First-principles data

Crystal	Space group	System	measured	Theory	Cell volume per atom [Å³ per atom]
B2 YZn	Pm-3m	-2% biaxial strain in the (001) plane	unstrained YZn (Pm-3m): volume 22.56 Å³/atom (diffraction)	DFT (PBEsol)	21.4
CdIn2S4	Fd-3m	-	volume 22.48 Å³/atom (diffraction)	PET-MAD-S 1.6 (machine-learned potential)	23.2
OsSb2	Pnnm	-	volume 20.95 Å³/atom (diffraction)	DFT (PBEsol)	21.3
Rb3TaO8	I-42m	-	volume 16.76 Å³/atom (diffraction)	DFT (r2SCAN)	16.7
Nb$_{2}$CGa MAX phase	P6$_{3}$/mmc	-	-	MACE-MPA-0 (machine-learned potential)	14.8
rock-salt YS	-	-	volume 20.65 Å³/atom (diffraction)	DFT (PBEsol)	20.3
Rb	Im-3m	-	volume 87.10 Å³/atom (5 K, diffraction)	DFT (LDA)	67.2
WMoC	I41md	-	-	DFT (r2SCAN)	12.3
ZnSe	P6$_{3}$/mmc	-	ZnSe (F-43m): volume 22.76 Å³/atom (diffraction)	PW91	19.4
TiWMoC$_{2}$	R3m	-	-	PET-MAD-S 1.6 (machine-learned potential)	11.6
anatase TiO$_{2}$	-	-	volume 11.17 Å³/atom (diffraction)	PET-OMAD-S (machine-learned potential)	11.3
cubic BAs	F$\bar{4}$3m	+1% equibiaxial strain in (001)	unstrained BAs (F-43m): volume 13.63 Å³/atom (diffraction)	DFT (PBEsol)	13.9
Ga$_{2}$AlN$_{3}$	P3m1	-	-	PET-OMAD-S (machine-learned potential)	11.1
cubic CeO$_{2}$	-	external pressure of 4 GPa	CeO2 (Fm-3m) at ambient pressure: volume 13.20 Å³/atom (diffraction)	DFT (LDA)	12.6
argutite (GeO$_{2}$)	-	-1.5% equibiaxial strain in (001)	unstrained GeO2 (P42/mnm): volume 9.26 Å³/atom (diffraction)	DFT (PBE)	9.5
rock-salt ZrC	-	+1.5% equibiaxial strain in (001)	unstrained ZrC (Fm-3m): volume 12.98 Å³/atom (298 K, diffraction)	rev-vdW-DF2	13.2